Simulation summary

* Pd3Pt3AlIn [C2/m]: PBEsol DOS near EF (about ±0.4 eV) 0.729 states/eV per atom, G_Hill 68.59 GPa, aggregate Young's modulus Y (VRH) 185.6 GPa, frequency of the highest optical mode at Γ in the computed cell 228.3 cm⁻¹, excess enthalpy over a mechanical mixture of Fm-3m Pd6AlIn and Fm-3m Pt6AlIn -4.849 meV atom⁻¹, Poisson's ratio (Hill) 0.353
* AgGeTaO5 [C2/c], Pt at the Ag position, 1 in every 4 substituted: r2SCAN total spin magnetic moment of the cell 1 Bohr magnetons, maximum spin magnetic moment on a single atom 0.679 Bohr magnetons
* In5AlSb6 [P3m1], Te at the Sb position (site 4 of 6), 1 in every 18 substituted: PBEsol (remark: doubtful) substitution energy E_sub 0.09 eV
* In2TeS [Pmn21], (110) surface, 12.5 Å film: PBEsol electron affinity (EA) 4.10 eV
* BaPb2F5I [P4/nmm], (100) surface, 9.0 Å film: HISS calculated energy gap 4.14 eV
* Zr4NiAg [P4/mcc]: PBEsol lowest optical-branch frequency at the BZ center (negative for an imaginary mode) 75.34 cm⁻¹
* PtSnNb2S8 [Pm]: r2SCAN+rVV10 mean layer spacing 5.716 Å
* Mg4Au2Sn [R-3m], neutral Mg-on-Au antisite, 28-atom cell: r2SCAN avg. 1NN radial relaxation around the defect (+ outward, − inward) 0.156 Å, largest displacement magnitude among host-lattice atoms 0.326 Å
* La3Rh7Au2 [C2/m], neutral Au vacancy, 36 atoms/cell: r2SCAN+D3(BJ) DOS near EF (about ±0.4 eV) 0.753 states/eV per atom
* Ga4Al4Te3Se5 [P3m1], P at the Se position (site 2 of 5), 1 in every 20 substituted: PBEsol+D3 (remark: doubtful: it includes the strain energy of another functional's geometry) substitution energy E_sub 1.41 eV
* Ta2Se [P4/nmm]: mBEEF calculated energy gap 0.00 eV; vs measured: band gap = 0 eV (a metal, no gap)
* TiTa2W2Mo4(100) surface [C2/m], film thickness 12.8 Å: HSE06 (remark: doubtful: it includes the strain energy of another functional's geometry) surface energy γ 3.40 J/m^2